We ran r2SCAN+rVV10 on a (100)-oriented surface of orthorhombic VCdO₃ [#62] and found that its surface energy σ is 1.0 J m⁻².
When tetragonal Al₂SiO₅ [#141] is calculated with DFT-r2SCAN, the E_form is -3.2 eV/atom. When Al2SiO5 (Pnma) is measured, the formation enthalpy is -2590 kJ/mol (298.15 K, solution calorimetry and heat capacities).
We ran DFT-r2SCAN on tetragonal Pb₂TlBa [#123] and found that its magnetic moment per atom is 0.0 μB per atom.
We ran r2SCAN+rVV10 on CsAgCl4 [C2/c] and found that its magnetic moment per atom is 0.0 μB per atom.
When orthorhombic ZnBi₂B₂O₇ [#32] is calculated with r2SCAN, of the electrons alone, at long wavelengths, the double refraction is 0.069 and the index of refraction (n) is 2.067.
When orthorhombic Ru₂Sc₇Te₂ [#44] (temperature: 300) is calculated with Boltzmann equation in PBEsol, the average fractional linewidth Γ/ω at T = 300 K from the phonon BTE with PBEsol force constants is 2.02 % and the κC/(κP + κC) at T = 300 K (PBEsol phonon BTE) is 8.56 %.
When rhombohedral AlSiAs [#160] is calculated with DFT-r2SCAN, the atomic volume is 22 A^3/atom.
When tetragonal MoAl₂O₆ [#136] is calculated with DFT-r2SCAN, the density is 4.73 g/cm3, the formation energy ΔEcp relative to the most competing phases is 60 meV per atom and the atomization energy per atom is 6.03 eV/atom.
When trigonal Bi₂AuNi [#164] is calculated with r2SCAN+rVV10, the second-largest principal plasma energy ħω_p as a fraction of the largest is 1, the flat-surface absorptance averaged over the solar spectrum is 30 %, the luminous transmittance in daylight (200 nm film) is 0.00 %, the plasmonic quality factor −ε1/ε2 at 555 nm is 0.35, the reflectivity at 555 nm is 65 % and the reflectance difference between polarizations at 555 nm is 8 points.
When orthorhombic Pd₂Se [#62] is calculated with r2SCAN+rVV10, the second-largest principal plasma energy ħω_p as a fraction of the largest is 0.94, the flat-surface absorptance averaged over the solar spectrum is 38 %, the luminous transmittance in daylight (10 nm film) is 27 %, the plasmonic quality factor −ε1/ε2 at 633 nm is 0.30, the reflectivity at 633 nm is 58 % and the reflectance difference between polarizations at 633 nm is 9 points.
When beta-Mo₂ZrO₈ is calculated with Meep, on r2SCAN with the gap of HSE06, the efficiency η of a metalens zone (λ = 532 nm) is 42.4 %.
We ran DFT-r2SCAN on monoclinic Mg₃Se₂S [#9] and found that its shear elastic modulus is 19 GPa and its modulus of elasticity in tension is 50 GPa.
We ran r2SCAN+U with the gap of HSE06, with independent particles on orthorhombic Ti₂CoO₅ [#63] and found that its Im(ñ) of the film at 248 nm is 0.82 and its thin-film refractive index (n) at λ = 248 nm is 2.77.
We ran DFT-r2SCAN on orthorhombic Y₂SrS₄ [#62] and found that its E_form is -2.5 eV/atom.
We ran DFT-r2SCAN on CaZn2F6 [P-31m] and found that its density is 4.06 g/cm3, its formation energy ΔEcp relative to the most competing phases is 17 meV per atom and its atomization energy per atom is 4.27 eV/atom.
We ran strained cells' levels (r2SCAN, without spin-orbit coupling) on cubic ordered Mg₀.₇₅Hg₀.₂₅S [#215] and found that its deformation potential Ξ of the conduction band is 2.2 eV.
We ran r2SCAN+U on Ra2Mn(OH)6 [P21/c] and found that its maximum local moment m_max is 4.23 Bohr magnetons, its magnetization is 0.00 T and its E(lowest non-FM order) − E(FM) is -2 meV per magnetic atom.
When monoclinic Ga₄BaO₇ [#15] is calculated with Boltzmann equation in r2SCAN, the proportion of κL due to wave-like phonon tunnelling at 300 K (Boltzmann equation, r2SCAN) is 8.34 %, the lattice thermal conductivity anisotropy ratio κ_max/κ_min at 300 K (BTE, r2SCAN) is 1.67, the smallest eigenvalue of the κL tensor at 300 K (r2SCAN-BTE) is 3.70 W/(m K), the r2SCAN Boltzmann-equation mean phonon linewidth relative to frequency at 300 K is 1.88 % and the κl,avg (300 K, phonon BTE, r2SCAN) is 4.62 W/(m K).
When rhombohedral HgCaO₂ [#166] is calculated with DFT-r2SCAN, the atomic volume is 17 A^3/atom.
When a (111)-oriented surface of orthorhombic Sc₂MgO₄ [#64] is calculated with DFT-r2SCAN (remark: perhaps lowered by a distortion), the surface energy σ is 1.0 J m⁻².
We ran G0W0 from r2SCAN on hexagonal Be₂ZnBaO₄ [#190] and found that its electron complexity factor (G0W0) is 1, its G0W0 electron effective mass along the lightest direction is 0.58 m₀, its G₀W₀ conduction-band effective mass in the heavy-mass direction is 0.86 m₀, its assured Nv*K* for electrons from one-shot GW is 1 and its assured DOS mass md* for electrons from G₀W₀ is 0.64 m₀.
We ran Ziman's formula (on r2SCAN's electron-phonon coupling, with PBEsol's spin-orbit correction) on orthorhombic ordered Hf₀.₁₂₅Zr₀.₈₇₅ [#71] and found that its temperature coefficient of the phonon-limited resistivity at 300 K is 0.350 % per K.
When monoclinic LaTaO4 [P21/c] is calculated with DFT-HSE06, the computed band gap is 5.1 eV.
When stannite CdCu₂SiTe₄ (temperature: 300, mass of: Cd, mass: 65.4) is calculated with Boltzmann equation in r2SCAN, with Cd's mass set to 65.4, the share of κ_lat due to interband phonon tunnelling at 300 K (r2SCAN, Boltzmann equation, mass substitution on one element) is 1.81 %, the r2SCAN BTE 4ph share of heat-carrying phonon scattering at T = 300 K with mass substitution on one element is 16.7 %, the mean free path Λ50 at which the normalized cumulative κ_lat reaches 0.5 (r²SCAN BTE, one element's mass modified, T = 300 K) is 104.1 nm, the BTE-calculated LTC along the a axis at 300 K using r2SCAN with one element assigned a different mass is 6.03 W/(m K), the b-axis lattice thermal conductivity at 300 K (BTE, r2SCAN) with the atomic mass of one element changed is 6.03 W/(m K) and the κph ∥ c (300 K, phonon BTE, DFT-r2SCAN, modified mass for one element) is 4.51 W/(m K).
We ran DFT-HSE06 on tetragonal CdAg₂SiSe₄ [#82] and found that its computed band gap is 1.7 eV.
When monoclinic Pt₂KGe₂ [#15] is calculated with Eliashberg theory (on r2SCAN's linear response, with PBEsol's spin-orbit correction), the linear specific heat coefficient γel (r2SCAN, incl. any SOC correction) is 5.01 mJ/(mol K²), the r2SCAN superconducting critical temperature from the anisotropic Eliashberg equations with any spin–orbit coupling (SOC) correction applied is 0.4 K, the EPC constant λ is 0.454, the Tc (iso. Eliashberg, r2SCAN, incl. any SOC correction) is 0.4 K, the clean-limit London penetration depth (r2SCAN, with any spin-orbit correction) is 78 nm and the ξ0 (clean limit, r2SCAN + any SOC correction) is 1261 nm.
When trigonal Cd₂CaAs₂ [#164] is calculated with DFT-HSE06, the computed band gap is 1.0 eV.
We ran DFT-r2SCAN on tetragonal TaNaN₂ [#122] and found that its density is 6.17 g/cm3, its formation energy ΔEcp relative to the most competing phases is 33 meV per atom and its atomization energy per atom is 5.74 eV/atom.
We ran the Boltzmann equation for a metal (r2SCAN, scaled by Ziman's formula, with PBEsol's spin-orbit correction) on rhombohedral Sn₄AgSe₈ [#166] and found that its r2SCAN Ziman electron-phonon resistivity at 77 K, SOC-corrected where applicable is 14.22 μΩ-cm.
When orthorhombic Al₄SiC₄ [#62] (temperature: 900, bands: hse06, carriers: holes, doping: 19) is calculated with perturbation theory (r2SCAN), the ε∞ (AMSET input) is 7.1.
When ZnInPS [R3m] is calculated with perturbation theory (r2SCAN), the ε∞ (AMSET input) is 7.3.
When the (103) surface of La3As2Cl [Immm] is calculated with DFT-r2SCAN, the work function is 2.6 eV.